Calculated properties

ordered Ge₁.₅Si₁.₅N₄ [P6̄, hexagonal], +2.4% biaxial strain in the (0001) plane by GGA-PBE -> calculated minimum direct band gap 2.661 eV
indium aluminum sulfide InAlS₃ [R3c, rhombohedral], -2% biaxial strain in the (0001) plane by DFT-LDA -> calculated minimum direct band gap 1.625 eV
Ge₂Bi₂SeSTe₃ [Cm, monoclinic], at 2 GPa by GGA-PBEsol (remark: doubtful: the k-points may have missed a band edge, or a crossing of bands) -> calculated minimum direct band gap 0.304 eV
ordered In₀.₅Al₀.₅P [P4̄m2, tetragonal], +1% biaxial strain in the (001) plane, other dimensions held by B3PW91 -> calculated minimum direct band gap 2.661 eV; vs lab value: In0.5Al0.5P (alloy, F-43m): smallest direct gap = 2.61 eV (film, 6e+17 carriers per cm³, p-type cladding layer in laser structure, photoreflectance)
titanium oxide TiO₂ [P4₂/nmc, tetragonal], on the lattice of HfO2 by GW (G₀W₀@PBE) -> calculated minimum direct band gap 3.209 eV; vs lab value: unstrained TiO2 (anatase, I41/amd): smallest direct gap = 3.98 eV (experiment quoted from earlier work)
scandium yttrium aluminum oxide ScYAl₂O₆ [P4/mmm, tetragonal], at 20 GPa by r²SCAN -> calculated minimum direct band gap 3.073 eV
strontium tin bromide SrSnBr₄ [P4/nmm, tetragonal], at 3 GPa by PBE0@PBE -> calculated minimum direct band gap 4.219 eV
Zr₂PtNiSn₂ intermetallic [R3m, rhombohedral], +3% uniaxial strain along [1-100] by GW (G₀W₀@PBE) -> calculated minimum direct band gap 1.199 eV
ordered SnS₁.₅Se₀.₅ [Pmc2₁, orthorhombic] by PBE+D3(BJ) -> calculated minimum direct band gap 0.848 eV
ordered Ga₀.₅Al₀.₅As₀.₅Sb₀.₅ [P3m1, trigonal], at 1 GPa by HSE06@PBE -> calculated minimum direct band gap 0.920 eV
AlSb [F-43m] by GGA-PBEsol -> calculated minimum direct band gap 1.197 eV; vs lab value: smallest direct gap = 2.27 eV (300 K)
cotunnite-type CaH₂ [Pnma, orthorhombic], -2.4% biaxial strain in the (010) plane, other dimensions held by GGA-PBE -> calculated minimum direct band gap 3.740 eV
ordered Sc₀.₇₅Al₀.₂₅N [Cmmm, orthorhombic], +1% uniaxial strain along [001] by GGA-PBE -> calculated minimum direct band gap 0.273 eV
Sn3ZrS4Se4 [P-3m1], on the lattice of Sn3GeS4Se4 by rev-vdW-DF2 -> calculated minimum direct band gap 0.808 eV
hafnium chloride HfCl₄ [P2/c, monoclinic], +4.5% shear strain between [010] and [001] by DFT-LDA -> calculated minimum direct band gap 3.611 eV
HfZrO4 [Cmmm], +3% uniaxial strain along [001], other dimensions held by GW (G₀W₀@PBEsol) -> calculated minimum direct band gap 5.131 eV
Ga₄Al₂P₅As [Pmm2, orthorhombic], at 3 GPa by GGA-PBEsol -> calculated minimum direct band gap 1.391 eV
SrAl2ZrO6 [R32] by HSE06@PBE -> calculated minimum direct band gap 5.527 eV
InGaSSe, sheet, -1% biaxial strain in its plane by GGA-PBE -> calculated minimum direct band gap 1.340 eV
CaGeMoO₆ [P312, trigonal] by revPBE -> calculated minimum direct band gap 2.128 eV
ordered MoS₀.₅SeTe₀.₅ [P2₁/m, monoclinic], +2.4% biaxial strain in the (001) plane, other dimensions held by r²SCAN+D3(BJ) -> calculated minimum direct band gap 1.206 eV
4H-GeC, +2% biaxial strain in the (0001) plane by HSE -> calculated minimum direct band gap 3.703 eV
ordered Ge₀.₂₅Si₀.₇₅O₂ [P3, trigonal], +2% biaxial strain in the (10-10) plane by HSE06@PBE -> calculated minimum direct band gap 6.197 eV
gallium telluride GaTe, two-dimensional (2D) nanosheet by HSE -> calculated minimum direct band gap 2.174 eV